Calculated properties

Q: What does LAK give for CdMg3S3Se (space group No. 38)?
A: The atomic volume is 25 Å³ per atom.

Q: What does HSEsol give for Ti3AlN2 MAX phase?
A: The minimum optical phonon frequency ω_min at the Γ point (imaginary modes negative) is 77.79 cm⁻¹.

Q: What does MS-B86bl give for Co4GeSi (space group P4/mmm) (remark: doubtful: it includes the strain energy of another functional's geometry)?
A: The E_form is 0.0 eV/atom.

Experiment gives Mo3Si (Pm-3n) a volume of 14.64 Å³/atom (diffraction).
Task: estimate the DFT-r2SCAN result for A15 trimolybdenum silicide (space group No. 223).
Answer: atomic volume 15 Å³ per atom

Task: estimate the r2SCAN+rVV10 result for Ti2SnPtS8 (space group No. 156) (biaxial ε∥ = -0.8%, (0001) plane).
Answer: atomic volume 20 Å³ per atom

Q: What does DFT-r2SCAN give for Zr2PdNi3In2 (space group No. 115)?
A: The compression modulus is 152 GPa.

Task: estimate the r2SCAN+SOC result for SrCu2GeSb2 (space group P-3m1) (+2% biaxial strain in the (0001) plane).
Answer: calculated electronic band gap 0.0 eV

Task: estimate the DFT-PBEsol result for cubic perovskite sodium niobate (P = 2 GPa) (remark: doubtful).
Answer: harmonic mean of the directional hole effective masses 1.580 m_0

Q: What does DFT-PBEsol give for Sc4Pt2PdNi (space group No. 166) (P = 4 GPa)?
A: The atomic volume is 16 Å³ per atom.

Task: estimate the r2SCAN-L result for MnNiGe (space group No. 194) (remark: doubtful: it includes the strain energy of another functional's geometry).
Answer: E_form -0.2 eV/atom

Task: estimate the B3LYP+SOC result for C2H18CdN2O12S2 (space group No. 2) (P = 0.5 GPa).
Answer: calculated electronic band gap 6.7 eV

Q: What does DFT-PBEsol give for Ir2Co2PtAl5 (space group C2/m)?
A: The length of lattice vector a is 13.21 Å, the unit-cell parameter b is 4.041 Å, the cell parameter along the c axis is 5.138 Å, the density ρ is 10.75 g/cc, the average nearest-neighbor distance is 2.512 Å and the conventional-cell β is 110.4 degrees.

Q: What does r2SCAN+SOC give for Sn2S (space group P63/mmc)?
A: The E_form is 0.0 eV/atom.

Task: estimate the DFT-r2SCAN result for ZrGeO4 (zirconium germanate) (space group No. 12).
Answer: energy at which optical absorption first reaches 10 per micrometre 5.119 eV, reflectivity R(λ = 589 nm) 10.99 %, refractive index at 589 nm 1.992, k (589 nm) 0.000, refractive index at 193 nm 2.472 and k (193 nm) 0.948

Q: What does HSEsol+SOC give for NbMo5 (space group Cmmm)?
A: The atomic volume is 15 Å³ per atom.

Task: estimate the DFT-PBEsol result for MnFeCo6 (space group Cmmm) (remark: doubtful).
Answer: compression modulus 193 GPa

Task: estimate the PET-OMat-S (machine-learned potential) result for In2Al3P5 (space group No. 160).
Answer: E_form -0.4 eV/atom

Q: What does rev-vdW-DF2+SOC give for U2Cu2In (space group No. 127) (remark: not the ground state)?
A: The magnetic moment is 1.0 μB per atom.

Q: What does PET-OMAD-S (machine-learned potential) give for Hf4ZrRh (space group No. 123) (uniaxial strain ε = -1% along [001])?
A: The atomic volume is 20 Å³ per atom.

Q: What does HSE06+D3(BJ) give for Na2La2SbCl5 (space group No. 139) (P = 1 GPa)?
A: The calculated electronic band gap is 0.3 eV.

Task: estimate the PET-MAD-S 1.6 (machine-learned potential) result for K2InBiI6 (space group No. 146).
Answer: atomic volume 47 Å³ per atom

Task: estimate the DFT-r2SCAN result for ZnAg2C2O6 (space group P-3) (remark: doubtful).
Answer: harmonic mean of the directional hole effective masses 2.062 m_0

Task: estimate the SevenNet-l3i5 (machine-learned potential) result for K2NaGeOF5 (space group No. 107).
Answer: E_form -2.6 eV/atom

Q: What does PET-OMAD-S (machine-learned potential) give for MgZn6Se5Te2 (space group No. 160)?
A: The E_form is -0.6 eV/atom.